[RPA@r2SCAN] trigonal BaSi2 (space group P-3m1): ΔEf = -0.39 eV per atom; vs lab value: BaSi2 (Pnma): formation enthalpy -36.6 kcal/mol (298 K)
[PBEsol] MgSiO₃ (space group P2₁/c, no. 14), +1% (100) biaxial strain: total energy per atom referenced to zero strain = 1.129 meV per atom, mean biaxial stress (tension positive) = 1.670 GPa
[optPBE-vdW] Mn₃Se₄ (space group Fd3̄m, no. 227), at the lattice parameters of Ni₃Se₄: magnetization M = 1.22 Bohr magnetons per atom
[HSE12] NiPtFe₃Mn (space group Pmm2, no. 25), under 7.5 GPa: electronic density of states near the Fermi level (within about 0.2 eV) = 0.211 states/eV per atom, DOS spin polarization near EF = -16.29 %, highest spin moment of any atom = 3.727 Bohr magnetons
[r2SCAN] Be₄CsP₃ (space group P4/mmm, no. 123) (remark: doubtful): electron effective mass m* = 0.36 m0
[rSCAN] BrI (space group Cmcm, no. 63), -1% (001) biaxial strain: electron effective mass m* = 0.80 m0
[LDA+U] SnV₃O₈ (space group P2, no. 3): magnetization M = 0.25 Bohr magnetons per atom
[PBEsol] LaNiCoSn2 (space group P4/nmm): ΔEf = -0.51 eV per atom
[HSE06] TaZn3 (space group P-6m2): C13 = 62.68 GPa, C33 = 205.2 GPa, C44 = 69.51 GPa, Poisson's ratio νH in the Hill approximation = 0.295, longitudinal sound speed in the polycrystalline material = 4.264 km/s, isotropic aggregate VS = 2.300 km/s
[r2SCAN] AlCu₂Ni₂Ti₃ (space group Pmm2, no. 25): calculated E_gap = 0.00 eV
[r2SCAN+D3(BJ)] C₆H₄Se₄ (space group P2₁/c, no. 14): calculated E_gap = 1.19 eV
[HSE06] Lu₄Te₃S₄ (space group C2/m, no. 12): average nearest-neighbor distance at the 7-coordinate Lu site = 2.902 Å
[HISS] KHI₂ (space group R3̄m, no. 166): min. optical phonon freq. at Γ (imag. as negative) = -91.88 cm-1
[PBEsol] GaCr₂ (space group I4/mcm, no. 140): electronic density of states near the Fermi level (within about 0.2 eV) = 1.054 states/eV per atom
[r2SCAN+D3(BJ)-ATM] SnTa₃Ge₅ (space group C2, no. 5): calculated E_gap = 0.00 eV
[M06-HF] Al₂Ga₂InP₅ (space group Imm2, no. 44): calculated E_gap = 5.89 eV
[r2SCAN] BeCd₇S₆Se₂ (space group P3m1, no. 156): average volume per atom = 24.9 A^3/atom
[DD-RSH-CAM] Ba2AlO3Br (space group P4/nmm): calculated minimum direct band gap = 6.067 eV
[PBEsol+DMFT] InPd₆V (space group P4/mmm, no. 123), under 10 GPa: calculated E_gap = 0.00 eV
[PET-OMAD-S (machine-learned potential)] Cd₆SSe₃Te₂ (space group P3m1, no. 156): ΔEf = -0.39 eV per atom
[HSE06] Al₆Si₅ (space group R3̄c, no. 167), uniaxial strain ∥ [0001]: -1%: calculated minimum direct band gap = 1.364 eV, directionally averaged hole effective mass (harmonic mean) = 0.353 m0, total energy per atom referenced to zero strain = 1.004 meV per atom, applied uniaxial stress (σ > 0 for tension) = -1.658 GPa
[r2SCAN] Co5Ni3 (space group I-4m2): average volume per atom = 10.6 A^3/atom
[PET-OMat-S (machine-learned potential)] monoclinic BaBiO3 (space group C2/m), at 3 GPa: average volume per atom = 16.8 A^3/atom; vs lab value: BaBiO3 (C2/m) at ambient pressure: volume 16.35 Å³/atom (diffraction)
[rMS-RPBEl] YCa₃Te₄ (space group Cmmm, no. 65): calculated E_gap = 0.00 eV
[PBEsol] Zn₃Be₃Se₅Te (space group P3m1, no. 156): electron effective mass m* = 0.16 m0
[PBEsol] SnMnF₆ (space group P1̄, no. 2): average volume per atom = 15.4 A^3/atom; vs lab value: SnMnF6 (R-3): volume 14.93 Å³/atom (diffraction)
[PET-OMat-S (machine-learned potential)] HfPd₆Ge₄ (space group P6̄m2, no. 187): ΔEf = -0.54 eV per atom
[vdW-DF2] CrLiCs₂H₆ (space group P3̄m1, no. 164), collinear AFM, moments changing sign from one (101̄1) plane to the next: magnetization M = 0.00 Bohr magnetons per atom
[PET-OMAD-S (machine-learned potential)] Al₄Pt₃CoNb₄ (space group Pm, no. 6), uniaxial strain ∥ [010]: -1.6%: average volume per atom = 15.2 A^3/atom
[r2SCAN] Sn₂ZnMgP₄O₁₆ (space group C2/m, no. 12): electron effective mass m* = 0.49 m0
[r2SCAN] Mo₅TiGe₂ (space group P4̄m2, no. 115), under 12 GPa: a-axis lattice constant = 4.888 Å, c-axis lattice parameter = 4.818 Å, mass per unit volume = 9.707 g/cm3, average distance from each atom to its closest neighbor = 2.492 Å
[HSE06] Nb10PdPt (space group C2/m): average volume per atom = 17.2 A^3/atom